Calculated properties

1. La₃LuS₄ (Cmmm, No. 65): HSE06 density of states within about 0.2 eV of the Fermi energy 0.413 states/eV per atom
2. ordered Ba₀.₅Sr₀.₅HfO₃ (R3, No. 146), under 2.5 GPa: r2SCAN ΔV/V -2.083 %
3. HfIrAu2 (P4/mmm): r2SCAN density of states within about 0.2 eV of the Fermi energy 0.645 states/eV per atom, average v_F 3.636 10⁵ m/s, ħω_p (directional average) 4.146 eV, intraband plasma energy for polarisation parallel to the basal plane 4.645 eV, unscreened plasma frequency along c 2.902 eV, ⟨ρλ⟩ (orientational average) 13.03 10⁻¹⁶ Ω m²
4. CdZn4O5 (C2/m): r2SCAN (remark: without LO-TO splitting) highest Γ-point phonon frequency 516 cm⁻¹
5. MgZn3Si2S8 (R-3m): r2SCAN (remark: doubtful) static k value 18
6. Zr₂Ta₂Cu (I4/mmm, No. 139): TM (remark: doubtful: it includes the strain energy of another functional's geometry) formation energy per atom 0.0 eV per atom
7. TiSn (P63/mmc): PET-OMAD-S (machine-learned potential) (remark: without LO-TO splitting) highest Γ-point phonon frequency 273 cm⁻¹
8. ordered Mg₀.₅Zn₀.₅S₀.₇₅Se₀.₂₅ (Cmm2, No. 35): revTPSS (remark: doubtful: it includes the strain energy of another functional's geometry) formation energy per atom -1.1 eV per atom
9. Ba₄SnP (P4/mmm, No. 123): LDA density of states within about 0.2 eV of the Fermi energy 0.733 states/eV per atom
10. LaAlCN₂O₂ (P3m1, No. 156): LDA average volume per atom 13 A^3/atom
11. BaCoS₂O₈ (C2/m, No. 12): PBEsol+SOC highest spin magnetic moment among all atomic sites 2.614 μ_B
12. K₂ZnPbO₄ (P2/m, No. 10): SevenNet-l3i5 (machine-learned potential) B_0 71 GPa
13. trifluorosilane (SiHF₃) (Cmc2₁, No. 36), under 1.5 GPa: r2SCAN+D3(BJ) lowest zone-centre optic mode frequency (negative when imaginary) 57.64 cm⁻¹
14. ordered In₀.₅Al₀.₂₅Ga₀.₂₅Se (P1, No. 1): PET-OMat-S (machine-learned potential) formation energy per atom -0.6 eV per atom
15. Rh₂ZnAl (Fm3̄m, No. 225), ε_[001] = +2%, uniaxial: PBEsol calculated energy band gap 0.0 eV
16. magnesium molybdate (MgMoO₄) (Cmcm, No. 63): MS1 harmonic mean of the directional hole effective masses 1.370 m_e
17. V2In2N (R-3m): PBEsol+DMFT largest paramagnetic-state d-shell local moment at long times 0.238 μ_B, largest instantaneous d-shell magnetic moment 1.822 μ_B, m*/m_band 1.273
18. SnSH₂ (Cm, No. 8): rev-vdW-DF2 lowest zone-centre optic mode frequency (negative when imaginary) 40.19 cm⁻¹
19. Cu2NiSiO4 (P2/m), +1.6% uniaxial strain along [001]: HSE06 calculated energy band gap 2.9 eV
20. KAl₂NbO₆ (C2/m, No. 12): HSE06 (remark: doubtful: it includes the strain energy of another functional's geometry) formation energy per atom -2.7 eV per atom
21. Y2IrNiB2N2 (P-4m2): MACE-MPA-0 (machine-learned potential) average volume per atom 12 A^3/atom
22. ordered AlP₀.₈Sb₀.₂ (Imm2, No. 44): r2SCAN average volume per atom 22 A^3/atom
23. Cs₂GeCl₅Br (I4mm, No. 107): SCAN formation energy per atom -1.6 eV per atom
24. AgAl₂AsSe₂ (I4̄m2, No. 119): r2SCAN harmonic mean of the directional hole effective masses 0.402 m_e
25. Y₃PdAl₃Si₂ (P6̄2m, No. 189): PET-OMat-S (machine-learned potential) polycrystalline shear modulus in the Voigt-Reuss-Hill approximation 62.16 GPa, modulus of elasticity (Hill average) 152.5 GPa, C11 157.3 GPa, C12 56.34 GPa, C13 58.13 GPa, C33 178.8 GPa
26. La₂Ag₃NiAl₂ (P3m1, No. 156): PBEsol ρ(300 K) 43 μΩ cm
27. CaAl₂Ge₂ (P3̄m1, No. 164), constrained to the YAl₂Ge₂ lattice: r2SCAN lowest zone-centre optic mode frequency (negative when imaginary) 92.69 cm⁻¹
28. AlPSSe₃ (P1, No. 1): PBEsol+D3 average volume per atom 24 A^3/atom
29. Si2N2O (Cmc21): PET-OMAD-S (machine-learned potential) average volume per atom 12 A^3/atom; vs measured: volume = 11.76 Å³/atom (diffraction)
30. ruthenium monoboride (RuB) (P6₃/mmc, No. 194): mBEEF average volume per atom 10 A^3/atom
31. PtPdAgSi (P4mm, No. 99): r2SCAN+SOC density of states within about 0.2 eV of the Fermi energy 0.263 states/eV per atom, average v_F 7.552 10⁵ m/s
32. MoPtZn (P4mm, No. 99): PBEsol (remark: without LO-TO splitting) highest Γ-point phonon frequency 244 cm⁻¹